First-principles data

Pd$_3$Se$_8$ (R$\bar{3}$) by r²SCAN → density 6.67 g/cm3, E$_{compound}$ − E$_{competing}$ phases 32 meV atom⁻¹, cohesion energy 3.19 eV atom⁻¹, density of states at the Fermi energy 0.58 per eV per atom
Si$_5$O$_4$Se$_6$ (I$\bar{4}$) by r²SCAN → volume 28.0 Å3/atom
Sr$_4$GeTe$_2$ (I$\bar{4}$2d) by HSE06 → computed direct band gap 1.59 eV, computed band-gap energy (incl. SOC) 1.47 eV
AlRhO$_3$(11$\bar{2}$3) surface (R3c) by r²SCAN (remark: may be polar) → surface energy γ 2.04 J m⁻²
Ba2TiO4 (Pnma) by HSE06 → computed direct band gap 3.72 eV, computed band-gap energy (incl. SOC) 3.51 eV
SrLaMgPN$_4$ (I$\bar{4}$) by HSE06 → volume 14.1 Å3/atom
AcBiO$_2$Te (Cmcm) by G0W0 with spin-orbit coupling → computed E$_g$ 1.84 eV
YPt$_3$Cu$_6$Au$_3$(031) surface (Imm2) by r²SCAN → surface energy γ 1.47 J m⁻²
BaTa$_2$O$_3$(PO$_4$)$_2$ (R$\bar{3}$m) by r²SCAN → E$_f$ -2.95 eV atom⁻¹
ZnBeF$_4$ (I4$_1$/a) by r²SCAN → density 4.41 g/cm3, cohesion energy 4.44 eV atom⁻¹
PdPt$_2$RhSe$_4$I$_2$F$_2$ (Pm) by rev-vdW-DF2 → E$_f$ -0.55 eV atom⁻¹
PdAlIrSiTe$_2$ (P2$_1$/c) by r²SCAN+rVV10 → net magnetization 0.00 μB/atom
KSr$_4$P$_2$I$_3$ (P$\bar{3}$m1), Te$_{\mathrm{I}}$ by r²SCAN → room-temperature linewidth of the acceptor emission band 0.32 eV
NiTi(PO4)2 (C2/m) by r²SCAN → density 3.82 g/cm3, E$_{compound}$ − E$_{competing}$ phases 34 meV atom⁻¹, cohesion energy 5.67 eV atom⁻¹
BaSnF6 (R-3) by DD-r²SCANH with spin-orbit coupling → computed E$_g$ 11.20 eV
Ag$_3$TaTe$_4$(110) surface (Pm) by r²SCAN (remark: perhaps lowered by a distortion) → surface energy γ 0.10 J m⁻²
CsGdO2 (P63/mmc) by HSE06 → computed E$_g$ 4.21 eV
Zr3PbC2Bi (P2/m) by r²SCAN → volume 20.3 Å3/atom
KInSe$_2$ (I4/mcm) by HSE06 → computed direct band gap 2.69 eV, computed band-gap energy (incl. SOC) 2.55 eV; vs experiment: KInSe2 (C2/c): optical gap 2.71 eV (at an unstated temperature, from a Tauc plot of absorption, on a film)
SrPdO$_3$ (Cmcm) by the study of doping limits (r²SCAN, against HSE06's band edges) → p-type Fermi level limit above E$_v$ -0.41 eV, upper limit of the Fermi level under n-type doping, measured down from the CBM 0.01 eV
Nd$_2$Ni$_2$Al(011) surface (Immm), spin polarization neglected by r²SCAN → surface energy γ 1.09 J m⁻²
Ag$_5$Nb$_4$O$_{12}$ (C2/m), neutral v$_{\mathrm{O}}$ by r²SCAN → net moment change per monovacancy (ΔM$_{vac}$) -1.88 Bohr magnetons
TiTa4N5 (R-3m), (10-11) surface by r²SCAN → E$_{vac}$ − E$_F$ 3.80 eV
TiTe2 (P-3c1) by r²SCAN+rVV10 → volume 29.0 Å3/atom; vs experiment: TiTe2 (P-3m1): volume 26.76 Å³/atom (diffraction)